Calculated properties

HSE06 run on Mg2CdZnO4 in P4mm, No. 99, -4.5% (001) biaxial strain, out-of-plane dimension fixed finished: calculated electronic band gap = 1.96 eV
PBEsol+D3(BJ)-ATM run on NaAlAsH in P63mc, No. 186, at a pressure of 12 GPa (remark: without LO-TO splitting) finished: highest Γ-point phonon frequency = 1793 1/cm
SevenNet-0 (machine-learned potential) run on TaNbBi2O10 in Amm2, No. 38 finished: atomic volume = 19.4 A^3/atom
r2SCAN run on CsMg4Sb3 in P4/mmm, No. 123 finished: static relative permittivity = 12.9
r2SCAN run on TiMo2Ru3 in P4/mmm finished: density = 10.33 g/cm3, average nearest-neighbor distance = 2.655 Å, a = 2.915 Å, c lattice constant = 10.28 Å, mean bond length between the Mo site and its 14 nearest neighbours = 2.889 Å
PBEsol run on MnPt2Ga in P4/mmm, No. 123 (remark: not the ground state) finished: K0 = 207 GPa
r2SCAN run on AgCuFe2O4 in P-6m2, No. 187 (remark: doubtful: it relaxed to a cell whose proportions differ from the given one's by over 8%; without LO-TO splitting) finished: highest Γ-point phonon frequency = 703 1/cm
r2SCAN+D3(BJ) run on Rb2LiMoF6 in Fm-3m, No. 225 finished: formation energy = -2.98 eV/atom
r2SCAN run on Cd5Sn3Se8 in R-3m, No. 166, under biaxial strain of -3% in the (0001) plane finished: ε⊥ (normal to the (0001) plane) = 3.039 %
r2SCAN run on ZnMoN2 in P63/mmc, No. 194 finished: minimum optical phonon frequency ω_min at the Γ point (imaginary modes negative) = 71.72 1/cm, mean phonon thermal conductivity κph at a temperature of 300 K = 14.63 W/(m·K), lattice thermal conductivity perpendicular to the c axis at 300 K = 18.75 W/(m·K), κph ∥ c at 300 K = 6.401 W/(m·K), direction-averaged lattice contribution to the thermal conductivity at 300 K with every element isotopically pure = 15.98 W/(m·K)
PBEsol run on GdRhH6 in R-3m, No. 166 finished: directionally averaged hole effective mass (harmonic mean) = 0.203 m₀, Hill-averaged shear modulus GH = 50.03 GPa, Young's modulus (Voigt–Reuss–Hill average) = 124.3 GPa, elastic stiffness c11 = 166.6 GPa, elastic stiffness c12 = 44.76 GPa, elastic stiffness c13 = 46.53 GPa
QSGW run on tellurium in P3121, No. 152, uniaxial strain ∥ [0001]: +1%, transverse dimensions constant finished: calculated electronic band gap = 1.12 eV [expt.: unstrained Te (P3221): band gap 0.33 eV]
SOGGA run on AgRuGa in Pmmm finished: atomic volume = 17.6 A^3/atom
SG4 run on CsNaPH in P3m1, No. 156, at a pressure of 2 GPa finished: minimum optical phonon frequency ω_min at the Γ point (imaginary modes negative) = 110.6 1/cm, mean electronic dielectric constant ε∞ = 5.132, zero-frequency electronic refractive index (directional average) = 2.265
r2SCAN+D3(BJ) run on Sr2LuWO6 in C2/m, No. 12, +4.5% [100]/[010] shear strain finished: near-Fermi-level density of states (DOS, window half-width ≈ 0.2 eV) = 0.354 states/eV per atom, total energy per atom referenced to zero strain = 3.979 meV atom⁻¹, σ_shear = 2.351 GPa
r2SCAN run on Si2CN4 in Aea2, +1% biaxial strain in the (001) plane finished: total energy per atom referenced to zero strain = 3.541 meV atom⁻¹, average of the two in-plane principal stresses (tension taken as positive) = 4.295 GPa
r2SCAN run on TiAgCo4 in F-43m, No. 216 (remark: doubtful) finished: density = 8.515 g/cm3, average nearest-neighbor distance = 2.509 Å, a = 6.734 Å, mean bond length between the Ag site and its 16 nearest neighbours = 2.824 Å
PBEsol+DMFT run on FeMg2 in Cmcm, No. 63 finished: calculated electronic band gap = 0.00 eV
EAM (force field) run on Ni7Al in I4/mmm, No. 139, under biaxial strain of +0.75% in the (100) plane finished: total energy per atom referenced to zero strain = 0.618 meV atom⁻¹, average of the two in-plane principal stresses (tension taken as positive) = 1.178 GPa
r2SCAN run on CuIn2 in P4/nmm, No. 129 finished: atomic volume = 20.5 A^3/atom
r2SCAN+D3(BJ)-ATM run on MgAl2Se4 in I-42m (remark: without LO-TO splitting) finished: highest Γ-point phonon frequency = 422 1/cm
r2SCAN run on RhPTe in P213, No. 198 finished: K0 = 142 GPa
HSE06 run on TaTiMo2 in C2/m, No. 12, same cell size and shape as TaWMo2 finished: calculated electronic band gap = 0.00 eV
PBEsol run on Sn2Si3Ge3 in Pm, No. 6, +1% strain applied along the [001] axis finished: atomic volume = 24.4 A^3/atom
HSE06 run on Cd2SnSiBi4 in I-4, No. 82 finished: formation energy = 0.11 eV/atom
r2SCAN run on GdSeF in P4/nmm, No. 129, same cell size and shape as GdSF finished: minimum optical phonon frequency ω_min at the Γ point (imaginary modes negative) = 92.85 1/cm
MEAM (force field) run on Fe3Ni in P63/mmc (remark: not the ground state) finished: atomic volume = 11.8 A^3/atom
PET-OMat-S (machine-learned potential) run on BaMgZrSe4 in P4/nbm, No. 125, under biaxial strain of +2.4% in the (001) plane finished: total energy per atom referenced to zero strain = 5.244 meV atom⁻¹, average of the two in-plane principal stresses (tension taken as positive) = 1.011 GPa
r2SCAN run on HgZn4Te5 in R3m, No. 160, +3% strain applied along the [1-100] axis finished: total energy per atom referenced to zero strain = 4.853 meV atom⁻¹, uniaxial stress (+ tensile, − compressive) = 1.749 GPa
PBEsol run on NaLa2CsTe4 in P2/m, No. 10, same cell size and shape as NaLa2TlTe4 (remark: without LO-TO splitting) finished: highest Γ-point phonon frequency = 163 1/cm
r2SCAN-L run on Cd2ZnSe2Te in P3m1, No. 156 finished: me* = 0.10 m₀
PBEsol run on TiMo3Si2C6 in P3m1, No. 156 finished: formation energy = 0.23 eV/atom